Simulation summary

At the PBEsol level, PbGe$_3$O$_8$ (No. 65) (remark: without LO-TO splitting) shows an ω$_{max}$(Γ) of 775 cm^-1. At the PBEsol level, In$_3$ScO$_6$ (No. 155) shows an electron band mass of 0.27 m_0. At the PBE level, SnHfSiO$_6$ (No. 3) (+2% biaxial strain in the (001) plane) shows a volume per atom of 21 Å^3/atom. According to rev-vdW-DF2, RuO4 (C2/c) (-1.5% biaxial strain in the (100) plane) (remark: doubtful) has a directionally averaged hole effective mass (harmonic mean) of 2.624 m_0. At the PBE level, BaGaGeH (No. 156) (+1.5% biaxial strain in the (11-20) plane) (remark: doubtful) shows a mean nearest-neighbor separation of 2.177 Å, a minimum first-shell distance around Ga of 1.757 Å and a d$_{max}$ from Ga to its first coordination shell of 1.757 Å. According to PBEsol, ScIn$_2$GaO$_6$ (No. 146) (-3% biaxial strain in the (0001) plane) has a strain energy of 23.69 meV atom⁻¹ and a ⟨σ$_∥$⟩ (tension positive) of -11.05 GPa. At the LDA level, ordered Mg$_{0.75}$Zn$_{0.25}$Se (No. 221) (remark: doubtful) shows a density of electronic states g(E) within roughly 0.2 eV on either side of the Fermi level of 0.063 states/eV per atom. At the LDA level, PtTe (No. 166) (-2.4% biaxial strain in the (10-10) plane) shows a density of electronic states g(E) within roughly 0.2 eV on either side of the Fermi level of 0.470 states/eV per atom and a mean Fermi speed of 8.172 10⁵ m/s. At the SevenNet-l3i5 (machine-learned potential) level, Nb$_5$MoC$_3$N$_3$ (No. 156) (remark: without LO-TO splitting) shows an ω$_{max}$(Γ) of 774 cm^-1. At the PBEsol level, ordered Sn$_{0.5}$Si$_{0.5}$C (No. 115) shows a volume per atom of 13 Å^3/atom. According to HSE06, InS (I4/mcm) (+2.25% uniaxial strain along [110]) has a calculated smallest direct gap of 0.738 eV. Experiment gives unstrained InS (β, orthorhombic) a smallest direct gap of 2.58 eV. According to MACE-MPA-0 (machine-learned potential), cerium hexaboride (No. 221) has a VRH shear modulus G of 83.54 GPa, a Young's modulus E in the Hill approximation of 217.9 GPa, a stiffness matrix element C11 of 392.9 GPa, a stiffness matrix element C12 of 81.79 GPa, a stiffness matrix element C44 of 53.63 GPa and a ν$_H$ of 0.304. As measured, CeB6 (Pm-3m) has a C11 of 473 GPa (single crystal, 200 K, ultrasonic), a C12 of 16 GPa (single crystal, 200 K, ultrasonic) and a C44 of 81 GPa (single crystal, 200 K, ultrasonic). At the PBEsol level, GaAl$_5$P$_6$ (No. 8) (-2.4% uniaxial strain along [010], other dimensions held) shows a directionally averaged hole effective mass (harmonic mean) of 0.321 m_0, a strain energy of 6.005 meV atom⁻¹ and a longitudinal stress in uniaxial tension (+) or compression (−) of -3.993 GPa. According to PBE, Cu3Au-type Pt$_3$Pb has a density of electronic states g(E) within roughly 0.2 eV on either side of the Fermi level of 0.277 states/eV per atom. According to LDA, ordered W$_{0.5}$Mo$_{0.5}$S$_2$ (No. 187) (at 3 GPa) has a calculated smallest direct gap of 1.598 eV. Experimentally, W0.5Mo0.5S2 (alloy, P63/mmc) at ambient pressure has a smallest direct gap of 1.92 eV (80 K, reflectance). According to PBE, Mn$_2$NiO$_3$ (No. 164) (-1.6% uniaxial strain along [0001]) has a density of electronic states g(E) within roughly 0.2 eV on either side of the Fermi level of 1.019 states/eV per atom, a spin polarization near E$_F$ of -28.85 % and a largest local spin magnetic moment μ$_{spin}$ of 4.016 μB.